Computed values

Calculations on ordered Sn0.8Ge0.2Te in I4 (+1% biaxial strain in the (001) plane) with r2SCAN meta-GGA yield an electron effective mass of 0.17 m0.
Calculations on HoFe3Zn2 in P6/mmm with DFT (PBEsol) yield a calculated density of 8.908 g/cm³, an average nearest-neighbor distance ⟨dNN⟩ of 2.543 angstrom, a length of lattice vector a of 4.953 angstrom, a lattice constant c of 4.064 angstrom and an average distance from the Zn site to its 12 nearest neighbors of 2.672 angstrom.
Calculations on Cs2I6Se in Fm-3m with r2SCAN meta-GGA yield a static dielectric constant ε0 of 9.5.
Calculations on Bi2Mg2O8Sr in R-3 with MACE-MPA-0 (machine-learned potential) yield a volume of 14.8 Å³ per atom.
Calculations on C46H54Si2 in P-1 (at 2 GPa) with rVV10 (remark: without LO-TO splitting) yield a highest phonon wavenumber at q = 0 (without LO–TO splitting) of 3162 cm-1.
With HSEsol, we obtain for AlBi2O6Ru in R-3 (+1% biaxial strain in the (0001) plane) a highest spin magnetic moment among all atomic sites of 0.768 Bohr magnetons.
With DFT (PBEsol), we obtain for RuCuP in F-43m (remark: without LO-TO splitting) a highest phonon wavenumber at q = 0 (without LO–TO splitting) of 369 cm-1.
With BEEF-vdW, we obtain for Sb4TeSe3Cl4 in P3m1 (-2.4% biaxial strain in the (0001) plane) a calculated lowest direct band-gap energy E_dir of 1.310 eV.
Calculations on Ni4Au3 in I4/mmm with DFT (PBEsol) yield a magnetization M of 0.29 μ_B/atom.
Calculations on Ba2BrGaO3 in P4/nmm (at 3 GPa) with DFT (PBEsol) yield a volume of 17.4 Å³ per atom.
With DFT (PBEsol), we obtain for Al3AsP2 in C2/m (C2/m order) an average DOS within approximately ±0.4 eV of the Fermi level of 0.326 states/eV per atom and a total energy with respect to the Immm-ordered phase of -1.247 meV/atom.
Calculations on KSbSeTe in R3m with r2SCAN meta-GGA (remark: doubtful) yield a hole eff. mass (directional harmonic avg.) of 1.121 m0.
Calculations on HfN2W in P-6 (+0.8% biaxial strain in the (10-10) plane) with HSE06 hybrid DFT yield a calculated Eg of 0.00 eV.
With DFT (PBEsol), we obtain for FeRhAl2 in P4/mmm (on the lattice of FeCoAl2) a compression modulus of 279 GPa.
With mBEEF, we obtain for Mg4CuGa in I422 (at 8 GPa) a volume of 16.8 Å³ per atom.
With PET-OMat-S+D3(BJ) (machine-learned potential), we obtain for titanite-type CaGe2O5 in C2/c (+2.4% biaxial strain in the (100) plane, other dimensions held) a ΔE vs. the undeformed cell of 13.30 meV/atom and a ⟨σ∥⟩ (tension positive) of 7.263 GPa.
With r2SCAN meta-GGA, we obtain for IrNi5TaTi in Pmm2 (-0.5% biaxial strain in the (010) plane) a length of lattice vector a of 3.631 angstrom, a b lattice parameter of 3.730 angstrom, a lattice constant c of 7.206 angstrom, a calculated density of 12.16 g/cm³, an average nearest-neighbor distance ⟨dNN⟩ of 2.538 angstrom and a minimum first-shell coordination distance d_min of Ir of 2.556 angstrom.
Calculations on a nanosheet of tin monoselenide (+6% biaxial strain in its plane) with DFT (PBEsol) yield an electron affinity χ of 3.78 eV.
Calculations on CBrAs in R3m (-1.5% biaxial strain in the (0001) plane) with GLLB-SC yield a calculated Eg of 4.71 eV.
As measured, AlPt3 (P4/mbm) has a formation enthalpy of -280 kJ/mol (quoted from the de Boer 1988 and Pretorius 1991 compilations). With RPA@PBEsol, we obtain for AlPt3 in Cmmm (remark: doubtful: it includes the strain energy of another functional's geometry) a heat of formation of -0.60 eV per atom.
With EAM (force field), we obtain for CoCuNi in P3m1 a lowest q = 0 optical phonon frequency ν_opt (minus sign if imaginary) of 108.1 cm-1.
Measurements on unstrained GaAs (F-43m) find a volume of 22.59 Å³/atom (diffraction). Calculations on wurtzite gallium(III) arsenide in P6_3mc (-3% biaxial strain in the (11-20) plane) with PET-OMAD-S (machine-learned potential) yield a volume of 21.9 Å³ per atom.
With optPBE-vdW, we obtain for Al3Hf2Ru in P6_3/mmc a volume of 17.0 Å³ per atom.
With r2SCAN meta-GGA, we obtain for As4Te3 in R-3m (+0.8% biaxial strain in the (0001) plane) a volume of 26.6 Å³ per atom.
Calculations on C4H10Se in P2_1 with HSE06+D3(BJ) yield a calculated lowest direct band-gap energy E_dir of 4.767 eV and a hole eff. mass (directional harmonic avg.) of 3.944 m0.
With vdW-DF2, we obtain for W2MoS5Te in P3m1 a hole eff. mass (directional harmonic avg.) of 1.077 m0.
With DFT-LDA, we obtain for Ca3Y2MoO9 in P-3m1 (remark: doubtful: it includes the strain energy of another functional's geometry) a heat of formation of -3.20 eV per atom.
Calculations on AuLaTe4Zn2 in P2/m with HSE06 hybrid DFT (remark: doubtful) yield a calculated lowest direct band-gap energy E_dir of 0.348 eV.
Calculations on Fe4N3 in I4/mmm (no spin) with RPA@PBEsol (remark: doubtful: it includes the strain energy of another functional's geometry) yield an energy difference E − E(FM start) of 228.4 meV per Fe atom.
Calculations on FeSi2Ti2 in C2/m with r2SCAN meta-GGA yield a reflectance at 589 nm of 53.08 %, a RI at 589 nm of 3.267, a RI at 193 nm of 2.025 and an imaginary refractive index (193 nm) of 2.035.
Calculations on Co2CuSn2 in Pmma (+1.6% biaxial strain in the (100) plane) with DFT-LDA yield an average DOS within approximately ±0.2 eV of the Fermi level of 0.797 states/eV per atom, a spin polarization near EF of -11.37 % and a highest spin magnetic moment among all atomic sites of 0.169 Bohr magnetons.
Calculations on ordered AgAl0.5Ga0.5Se2 in I-4 (+1.6% biaxial strain in the (001) plane) with r2SCAN meta-GGA yield a calculated Eg of 1.27 eV.